Experimentally, HoVO4 (I41/amd) has a volume of 12.98 Å³/atom (diffraction). According to PBE0, zircon-type holmium orthovanadate has an average volume per atom of 13.1 Å3/atom.

At the RPBE level, monoclinic Ba2 O11 Te2 V2 [P2₁/m] shows a lattice parameter a of 7.881 angstrom, a lattice constant b of 7.920 angstrom, a c-axis length of 10.026 angstrom and a β of 94.34 deg.

Measurements on RbBH4 (Fm-3m) find a bulk modulus of 14.5 GPa. According to vdW-DF-cx, cubic rubidium borohydride [F4̄3m] has a bulk modulus B_0 of 13 GPa.

In the lab, CuGaS2 (I-42d) shows an electronic permittivity of 6.15 (298 K). According to BLYP, chalcopyrite copper gallium sulfide has a high-frequency dielectric constant of 9.73.